hexagonal Mn$_2$Co$_3$Si (P6$_3$/mmc) was studied in SOGGA, where its V/N equals 11 Å³/atom.
ZnHgSe2 (P21/m) was studied in LDA, where its effective mass of electrons equals 0.08 m_e.
Within PBEsol, orthorhombic YPtAlGe (Cmcm) (biaxially strained by -4.5% in the (001) plane, cell otherwise fixed) is found to have an average DOS within approximately ±0.2 eV of the Fermi level of 0.421 states/eV per atom, a strain energy E$_s$ of 69.71 meV per atom and a ⟨σ$_∥$⟩ (tension positive) of -14.54 GPa.
monoclinic FeTa$_2$TeS$_5$ (Cm) was studied in r²SCAN, where its average DOS within approximately ±0.2 eV of the Fermi level equals 0.158 states/eV per atom, its near-E$_F$ spin polarization equals -30.50 % and its maximum spin magnetic moment on a single atom equals 2.475 μB.
triclinic C$_{32}$H$_{30}$O$_8$S$_2$ (P$\bar{1}$) was studied in PET-OMAD-S+D3(BJ) (machine-learned potential), where its minimum optical phonon frequency ω$_{min}$ at the Γ point (imaginary modes negative) equals 24.77 cm⁻¹.
Sc3CuGa3Ge2 (P-62m) was studied in r²SCAN, where its V/N equals 17 Å³/atom.
rhombohedral TiV$_3$C$_3$ (R3m) ((0001) plane strained biaxially by -1.5%) was studied in CHGNet 0.3.0 (machine-learned potential), where its strain energy E$_s$ equals 4.711 meV per atom and its ⟨σ$_∥$⟩ (tension positive) equals -4.809 GPa.
Ti6AlGa2N3 (C2/m) (C2/m order with 33% unlike pairs) was studied in r²SCAN, where its E$_f$ equals -1.3 eV atom⁻¹.
Te₂SeSO₈ (Cm) (-0.8% [100] uniaxial strain) was studied in r²SCAN, where its effective mass of electrons equals 0.57 m_e.
Within PBEsol+D3(BJ), monoclinic KMgCuTe$_2$ (P2/c) (remark: doubtful) is found to have a hole effective mass (harmonic mean over directions) of 1.086 m_e.
Within MACE-MPA-0 (machine-learned potential), Al4W5 (I4/mmm) is found to have an E$_f$ of 0.0 eV atom⁻¹.
Ca2MgNi4Al3 (P-4m2) (-0.8% uniaxial strain along [001]) was studied in PBEsol, where its strain energy E$_s$ equals 0.136 meV per atom and its uniaxial stress (+ tensile, − compressive) equals -0.466 GPa.
monoclinic MgSb$_4$ (P2$_1$/c) was studied in PET-MAD-S 1.6 (machine-learned potential), where its G$_{Hill}$ equals 20.25 GPa, its E$_{VRH}$ equals 50.47 GPa, its Poisson's ratio from the Hill-averaged bulk and shear moduli equals 0.246, its polycrystalline longitudinal elastic wave velocity v$_l$ equals 3.338 km/s, its polycrystalline shear wave velocity equals 1.938 km/s and its Debye temperature from elastic constants equals 202.7 K.
Within r2SCAN+rVV10, Ga3Al3P4N2 (P3m1) (remark: doubtful: it includes the strain energy of another functional's geometry) is found to have an E$_f$ of -0.6 eV atom⁻¹.
Within r²SCAN, Pt2ZnGa2 (P-3m1) is found to have an average DOS within approximately ±0.2 eV of the Fermi level of 0.272 states/eV per atom, a G$_{Hill}$ of 48.85 GPa, an E$_{VRH}$ of 132.7 GPa, a C11 of 214.6 GPa, a C12 of 117.4 GPa and a C13 of 120.8 GPa.
hexagonal Zr$_2$FeIn$_3$ (P6$_3$/mmc) was studied in MACE-MPA-0 (machine-learned potential) (remark: not the ground state), where its C44 equals 56.04 GPa, its Poisson's ratio from the Hill-averaged bulk and shear moduli equals 0.270, its polycrystalline longitudinal elastic wave velocity v$_l$ equals 4.356 km/s, its polycrystalline shear wave velocity equals 2.446 km/s and its Debye temperature from elastic constants equals 297.1 K.
monoclinic Ni$_7$Zn$_3$ (C2/m) (in the unit cell of Ni$_7$Cu$_3$) was studied in PBEsol, where its net spin moment equals 0.1 μB/atom.
Within r²SCAN, monoclinic C$_6$H$_{14}$S$_5$ (C2) (at 3 GPa) is found to have an effective mass of electrons of 1.04 m_e.
Within rev-vdW-DF2, tetragonal AuGaTeSe (P4mm) (in the unit cell of AuInTeSe) is found to have a theoretical bandgap energy of 0.0 eV.
SrCaPtCuAl4 (C2) (Amm2 order) was studied in r²SCAN, where its average DOS within approximately ±0.4 eV of the Fermi level equals 0.402 states/eV per atom.
tetragonal Zn$_3$Se$_2$Te (I$\bar{4}$m2) was studied in PBEsol, where its C13 equals 48.06 GPa, its C33 equals 80.85 GPa, its C44 equals 35.16 GPa, its median photon energy hν for optical transitions equals 4.864 eV, its Poisson's ratio from the Hill-averaged bulk and shear moduli equals 0.306 and its polycrystalline longitudinal elastic wave velocity v$_l$ equals 4.147 km/s.
hexagonal Zr$_3$IrCoNiAl$_3$ (P$\bar{6}$2m) was studied in SevenNet-0 (machine-learned potential), where its E$_f$ equals -0.7 eV atom⁻¹.
rhombohedral CsOsBr$_6$ (R$\bar{3}$m) (at 1 GPa) was studied in vdW-DF2, where its maximum spin magnetic moment on a single atom equals 1.925 μB.
Within GW (G0W0@r2SCAN), rhombohedral NaLiGeTeO$_6$ (R3) is found to have a theoretical E$_g$ (direct) of 6.479 eV.
Within PBEsol, ScRh₂CuB (P4/mmm) is found to have a ρ$_{calc}$ of 8.159 g/cm^3, a mean nearest-neighbor separation of 2.178 Å, a unit-cell edge length a of 4.089 Å, a lattice parameter c of 3.957 Å and a mean bond length between the Cu site and its 2 nearest neighbours of 1.978 Å.
tetragonal CuGa$_3$As$_2$Se$_2$ (P$\bar{4}$m2) was studied in HSE06, where its V/N equals 23 Å³/atom.
Within PBE0, Sc2S2Se (Immm) is found to have a theoretical bandgap energy of 2.8 eV.
orthorhombic PtFeCo$_6$ (Cmmm) was studied in PBEsol, where its bulk modulus B equals 233 GPa.
tetragonal Sr$_2$ZrRuO$_6$ (I4/m) was studied in TM, where its average DOS within approximately ±0.2 eV of the Fermi level equals 0.276 states/eV per atom, its near-E$_F$ spin polarization equals -99.96 % and its maximum spin magnetic moment on a single atom equals 1.406 μB.
Within r²SCAN, rhombohedral Nb$_4$W$_2$CoPt (R$\bar{3}$m) is found to have a ρ$_{calc}$ of 12.61 g/cm^3, a mean nearest-neighbor separation of 2.723 Å, a unit-cell edge length a of 4.525 Å, a lattice parameter c of 22.13 Å and a mean bond length between the Pt site and its 8 nearest neighbours of 2.802 Å.
Experimentally, Eu2O2Se (P-3m1) has a = 3.902 Å (single crystal, 100 K, single-crystal X-ray diffraction). trigonal Eu$_2$O$_2$Se (P$\bar{3}$m1) was studied in PBEsol, where its unit-cell edge length a equals 3.870 Å, its lattice parameter c equals 6.938 Å, its ρ$_{calc}$ equals 7.656 g/cm^3, its mean nearest-neighbor separation equals 2.446 Å, its shortest bond length from Se to its first coordination sphere equals 3.016 Å and its longest center-to-vertex distance in the Se coordination polyhedron equals 3.016 Å.
Experiment gives Ga2S3 (monoclinic, Cc) at ambient pressure a band gap of 3.05 eV (single crystal, 300 K, thermoreflectance). rhombohedral Ga$_2$S$_3$ (R$\bar{3}$m) (at 1.5 GPa) was studied in MS-B86bl, where its theoretical E$_g$ (direct) equals 0.814 eV.